Simulation summary

[PBE] Al3BiAs2O12 in C2: heat of formation = -1.8 eV per atom
[TPSS] ordered Al0.25In0.5Ga0.25N in Cm, [010]–[100] shear strain: +0.75%: harmonic mean of the directional hole effective masses = 0.244 mₑ
[rigid-ion Morse (force field)] Ba2SrTi3O9 in P3m1, -1% uniaxial strain parallel to [1-100] (remark: doubtful): cell volume per atom = 13 Å3/atom
[PBEsol] ordered Sn0.5Ge0.5Te in R-3m, +1% uniaxial strain parallel to [11-20]: cell volume per atom = 28 Å3/atom
[RPBE] YHg in Pm-3m: computed electronic band gap = 0.0 eV
[PBEsol] ordered CsBr0.5I0.5 in P4/mmm: arithmetic mean of the Voigt and Reuss shear moduli = 4.95 GPa, VRH Young's modulus = 12.91 GPa, elastic modulus C11 = 17.48 GPa, elastic modulus C12 = 12.40 GPa, elastic modulus C13 = 3.05 GPa
[PBE] Ag4CuNiSn2 in Pm, (100) in-plane biaxial strain of +2.4%: distance from Ni to its farthest first-shell neighbor = 3.267 angstrom, out-of-plane strain ε⊥ for the (100) orientation = -2.958 %
[PBEsol] HfSiC2 in R3m: volumetric mass density = 7.384 g/cm³, average nearest-neighbor distance = 1.964 angstrom, lattice parameter a = 3.281 angstrom, average Hf-site bond length (4 nearest neighbors) = 2.121 angstrom
[EAM (force field)] D022 TiAl3, -2.4% uniaxial strain parallel to [110] (remark: doubtful: it relaxed to a cell whose proportions differ from the given one's by over 8%; without LO-TO splitting): highest optical phonon frequency at Γ = 289 cm-1
[PET-MAD-S 1.6 (machine-learned potential)] Ti in P6/mmm: arithmetic mean of the Voigt and Reuss shear moduli = 55.94 GPa, VRH Young's modulus = 142.2 GPa, elastic modulus C11 = 178.3 GPa, elastic modulus C12 = 78.46 GPa, elastic modulus C13 = 48.10 GPa, elastic modulus C33 = 225.7 GPa; vs observed: shear modulus = 60 GPa (polycrystal, resonant ultrasound), Young's modulus = 152 GPa (polycrystal, resonant ultrasound), C11 = 178.9 GPa (300 K, measured polycrystal stiffness), C12 = 90.2 GPa (300 K, measured polycrystal stiffness), C13 = 60.8 GPa (300 K, measured polycrystal stiffness), C33 = 228.4 GPa (300 K, measured polycrystal stiffness)
[PBE+U] RbCoGe3O8 in C2: heat of formation = -2.0 eV per atom
[PET-OMAD-S (machine-learned potential)] YMo4N5 in P4/mmm, +1.5% uniaxial strain along [001]: cell volume per atom = 18 Å3/atom
[optB86b-vdW] MnPtSb in F-43m: computed electronic band gap = 0.0 eV
[PBEsol] NbMoTiVSi4 in Pmm2, (010) in-plane biaxial strain of +1.2%: lattice parameter a = 3.122 angstrom, b lattice parameter = 7.767 angstrom, unit-cell edge length c = 4.811 angstrom, volumetric mass density = 5.693 g/cm³, average nearest-neighbor distance = 2.552 angstrom, d_min(Si–first shell) = 2.509 angstrom
[PBE] ordered TiSi0.5Ge0.5 in Pmmm: density of electronic states g(E) within roughly 0.2 eV on either side of the Fermi level = 0.582 states/eV per atom
[PBEsol] FeB-type HfSi, +1% uniaxial strain parallel to [100]: cell volume per atom = 17 Å3/atom; vs observed: unstrained HfSi (Pnma): volume = 16.97 Å³/atom (diffraction)
[PET-OMAD-S (machine-learned potential)] Li4AsI in I4/mmm: lowest optical-branch frequency at the BZ center (negative for an imaginary mode) = -59.30 cm-1
[PBEsol] HfGeSi4N8 in Pm, (001) in-plane biaxial strain of +2.4%: me* = 0.67 mₑ
[r2SCAN] CoPt2NiGe4 in Pm, -0.8% uniaxial strain along [100]: density of electronic states g(E) within roughly 0.2 eV on either side of the Fermi level = 0.366 states/eV per atom, total energy per atom referenced to zero strain = 0.524 meV per atom, σ (uniaxial, tension positive) = -1.218 GPa
[r2SCAN+rVV10] beta-Ge3N4 in P63/m: heat of formation = -0.2 eV per atom; vs observed: Ge3N4 (phase not stated): formation enthalpy = -68.2 kJ/mol, or -0.101 eV/atom (298 K)
[r2SCAN] ordered Hf0.5Zr0.5TaSi2 in Pmm2, (001) in-plane biaxial strain of -1%: lattice parameter a = 3.011 angstrom, b lattice parameter = 8.421 angstrom, unit-cell edge length c = 5.305 angstrom, volumetric mass density = 9.185 g/cm³, average nearest-neighbor distance = 2.707 angstrom, d_min(Si–first shell) = 2.674 angstrom
[PBE] Zr3Mo3C2N4 in P-3m1 (remark: doubtful: it includes the strain energy of another functional's geometry): heat of formation = -0.4 eV per atom
[r2SCAN] ordered HfVSi1.5Ge0.5 in Pm: heat of formation = -0.5 eV per atom
[PBEsol] Ca3Au8 in Im-3m, at 6 GPa: cell volume per atom = 20 Å3/atom